| formula | symmetry | case | method | result | expt. |
|---|---|---|---|---|---|
| orthorhombic GeSi₂O₆ | C222, no. 21 | (001) in-plane biaxial strain of +1.6% | HSE06@PBE | calculated minimum direct energy gap 6.640 eV | - |
| perovskite-type rubidium niobate | Amm2, no. 38 | (001) in-plane biaxial strain of +2% | HSE06@PBE | calculated minimum direct energy gap 4.802 eV | - |
| monoclinic MgYGaSnN₄ | Pm, no. 6 | using the MgInGaSnN₄ cell parameters | DFT (LDA) | calculated minimum direct energy gap 1.229 eV | - |
| orthorhombic ZrO₂ (zirconia) | Pnma, no. 62 | - | revTPSS | calculated minimum direct energy gap 4.192 eV | ZrO2 (monoclinic, P21/c): smallest direct gap 5.3 eV (electron energy loss spectroscopy) |
| rhombohedral Mg₂GeSiO₆ | R3, no. 146 | (0001) in-plane biaxial strain of +1% | DFT-PBEsol | calculated minimum direct energy gap 4.524 eV | - |
| monoclinic BaHg₂Si₂Se₇ | Pc, no. 7 | (001) in-plane biaxial strain of +1% | HSE06@PBE | calculated minimum direct energy gap 1.880 eV | - |
| trigonal GaAlN₂ | P3m1, no. 156 | - | r2SCAN0 | calculated minimum direct energy gap 4.886 eV | - |
| monoclinic Na₂Cu₂TeO₆ | C2/m, no. 12 | under uniaxial strain of +1.5% in the [001] direction | DFT-HSE06 | calculated minimum direct energy gap 3.790 eV; largest on-site spin moment 0.734 μ_B | - |
| ringwoodite (magnesium orthosilicate) | - | - | HSE06@PBE | calculated minimum direct energy gap 6.956 eV | Mg2SiO4 (Pnma): optical gap 8.4 eV (optical absorption and reflectivity) |
| K3LaBr6 | Fm-3m | - | DFT-r2SCAN | calculated minimum direct energy gap 4.476 eV | - |
| monoclinic InI₃ (indium(III) iodide) | P2₁/c, no. 14 | biaxially strained by +3% in the (001) plane, cell otherwise fixed | rev-vdW-DF2 | calculated minimum direct energy gap 1.914 eV | - |
| monoclinic SnGe₃TeSe₃ | Pm, no. 6 | - | DFT-r2SCAN | calculated minimum direct energy gap 0.906 eV | - |
| tetragonal ScGaN₂ | P4/mmm, no. 123 | - | DFT-HSE06 | calculated minimum direct energy gap 1.528 eV | - |
| rhombohedral silver bismuth selenide | - | - | revTPSS | calculated minimum direct energy gap 0.944 eV | - |
| rock salt magnesium selenide | - | - | HSE06@PBE | calculated minimum direct energy gap 3.512 eV | MgSe (zincblende, F-43m): band gap 4.0 eV |
| ZnO | P42/mnm | - | r2SCAN+rVV10 | calculated minimum direct energy gap 1.169 eV | ZnO (wurtzite, P63mc): band gap 3.2 eV |
| tetragonal SnSi₂Ge₃ | I4̄m2, no. 119 | (001) in-plane biaxial strain of -1.5% | DFT (LDA) | calculated minimum direct energy gap 0.198 eV | - |
| monoclinic AlScTa₂O₈ | P2, no. 3 | - | GLLB-SC | calculated minimum direct energy gap 6.486 eV | - |
| CsAuTe | Pmma | - | HSE06@PBE | calculated minimum direct energy gap 1.695 eV | - |
| Janus SnSSe | P3m1 | +0.75% biaxial strain in the (0001) plane | GW (G₀W₀@LDA) | calculated minimum direct energy gap 1.603 eV | - |
| monoclinic Li₅SbO₅ | C2/m, no. 12 | - | HSE06@PBE | calculated minimum direct energy gap 5.118 eV | - |
| Ag3SbO3 | R3c | - | HSE06@PBE | calculated minimum direct energy gap 3.023 eV | - |
| orthorhombic CsCdClI₂ | Pmmm, no. 47 | using the CsPbClI₂ cell parameters | DFT-PBEsol | calculated minimum direct energy gap 1.623 eV | - |
| trigonal TiSiC₂ | P3m1, no. 156 | under uniaxial strain of -3% in the [0001] direction | GW (G₀W₀@PBE) | calculated minimum direct energy gap 1.813 eV | - |